Simulation summary

We ran HSE06 on Pt4GaSn (space group P4/mmm) and found that its computed band gap is 0.00 eV.
We ran PBEsol on PtAuAgZn (space group P4mm, no. 99) and found that its elastic constant C13 is 148.0 GPa, its elastic constant C33 is 187.4 GPa, its elastic constant C44 is 60.04 GPa, its Drude plasma energy (mean over directions) is 7.278 eV, its Drude plasma energy (in the basal plane) is 7.199 eV and its Drude plasma energy (along c) is 7.434 eV.
When Cu3N (space group Pm-3m) (+1.6% biaxial strain in the (110) plane) is calculated with PBEsol+U, the energy relative to the unstrained cell is 3.373 meV/atom and the mean in-plane stress, positive in tension is 2.405 GPa.
When Mg3Cd2ZnTe6 (space group P-4m2, no. 115) is calculated with r2SCAN, the lattice constant a is 4.551 Å, the lattice constant c is 19.34 Å, the density is 4.680 g/cm³ and the mean distance to the nearest neighbour is 2.773 Å.
We ran HSE06 on BaCrNiAs2 (space group I-4m2) (remark: doubtful) and found that its net moment is 0.40 μB/atom.
When LiScPtSi (space group F-43m) (-1% biaxial strain in the (001) plane) is calculated with PBEsol, the volume is 14.3 Å³/atom.
When K4Na2PAs (space group P-6m2, no. 187) is calculated with PET-OMat-S (machine-learned potential), the energy of formation is -0.33 eV/atom.
When Ta3Ti2CN4 (space group P-6m2, no. 187) is calculated with vdW-DF2, the density of states within about 0.2 eV of the Fermi level is 0.519 states/eV per atom, the spin polarisation near the Fermi level is 9.60 % and the largest spin moment on one atom is 0.217 μB.
When NbBSe (space group R-3m, no. 166) (+1.5% axial strain in the [1-100] direction) is calculated with v2-sregTM, the density of states within about 0.2 eV of the Fermi level is 0.221 states/eV per atom.
We ran PBEsol on wolframite-type InVO4 (space group P2/c) (-0.75% biaxial strain in the (100) plane) and found that its energy relative to the unstrained cell is 0.932 meV/atom and its mean in-plane stress, positive in tension is -1.824 GPa.
When TiMnPb (space group P63/mmc) is calculated with PBEsol+SOC (remark: doubtful), the net moment is 0.77 μB/atom.
When Cd2Zn3S2Se3 (space group Imm2, no. 44) (+1% biaxial strain parallel to (001)) is calculated with CHGNet 0.3.0+D3(BJ) (machine-learned potential), the volume is 23.6 Å³/atom.
We ran PBEsol on L12 Pt3Sn (space group Pm-3m) and found that its density of states within about 0.4 eV of the Fermi level is 0.338 states/eV per atom and its highest zone-centre vibration of the computed cell is 181.3 cm⁻¹.
We ran r2SCAN on In2AlGaS6 (space group P1, no. 1) and found that its volume is 24.2 Å³/atom.
We ran MACE-MPA-0 (machine-learned potential) on Ta5Sn (space group Cmmm, no. 65) and found that its lowest optical phonon at the zone centre (negative if imaginary) is 55.39 cm⁻¹.
We ran r2SCAN on Li2Sr2PSb (space group P-6m2, no. 187) and found that its volume is 25.2 Å³/atom.
When Cr2InGaO8 (space group Imm2, no. 44) is calculated with SevenNet-l3i5 (machine-learned potential) (remark: without LO-TO splitting), the top optical phonon is 667 cm-1.
We ran N12 on GaAlN2 (space group R3m, no. 160) and found that its computed smallest direct gap is 2.999 eV.
We ran PBEsol on Sc3Ga (space group Pm-3m, no. 221) and found that its computed band gap is 0.00 eV.
We ran rVV10 on Sc3OsRuAu (space group I4/mmm, no. 139) (remark: doubtful: it includes the strain energy of another functional's geometry) and found that its energy of formation is -0.66 eV/atom.
We ran PET-OMAD-S (machine-learned potential) on TaAu2 (space group I4/mmm, no. 139) and found that its energy of formation is -0.08 eV/atom.
When TaCuAl4 (space group P4/mmm, no. 123) is calculated with MACE-MPA-0 (machine-learned potential), the elastic constant C44 is 77.03 GPa and the Poisson's ratio (Hill average) is 0.380.
We ran PBEsol on Au4In2Sn3BiSb2 (space group I-42m, no. 121) (remark: without LO-TO splitting) and found that its top optical phonon is 141 cm-1.
When Fe2Al3Ga (space group C2, no. 5) is calculated with r2SCAN, the volume is 12.6 Å³/atom.
When molybdenum diarsenide (MoAs2) (space group C2/m, no. 12) (-0.8% biaxial strain parallel to (001)) is calculated with PBEsol, the volume is 16.4 Å³/atom. As measured, unstrained MoAs2 (C2) has a volume of 16.77 Å³/atom (diffraction).
When La2Ag3In (space group Cm, no. 8) is calculated with PBEsol, the longitudinal speed of sound in a polycrystal is 3.290 km/s, the transverse speed of sound in a polycrystal is 1.491 km/s and the elastic Debye temperature is 173.2 K.
When Sc3Au2Zn (space group P4/mmm, no. 123) is calculated with r2SCAN, the lowest optical phonon at the zone centre (negative if imaginary) is 53.41 cm⁻¹.
When Pd10ZnHg (space group C2/m) is calculated with GAM, the energy of formation is -0.17 eV/atom.
When body-centered cubic vanadium metal (relaxed from R-3m) is calculated with SCAN, the volume is 13.2 Å³/atom. In experiments on V (Im-3m), the volume is 13.82 Å³/atom (diffraction).
We ran LDA on carbon (C) (space group Fd-3m, no. 227) (+2.4% axial strain in the [111] direction) and found that its volume is 5.6 Å³/atom. Measurements on unstrained C (Fd-3m) find a volume of 5.67 Å³/atom (293 K, diffraction).
When Co2AlSi2 (space group P-3m1, no. 164) is calculated with PBEsol+DMFT, the computed band gap is 0.00 eV.
We ran rev-vdW-DF2 on β-molybdenum monoboride (-0.8% biaxial strain parallel to (001)) and found that its density of states within about 0.2 eV of the Fermi level is 0.441 states/eV per atom, its mean Fermi velocity is 5.910 10⁵ m/s, its energy relative to the unstrained cell is 2.594 meV/atom and its mean in-plane stress, positive in tension is -4.894 GPa.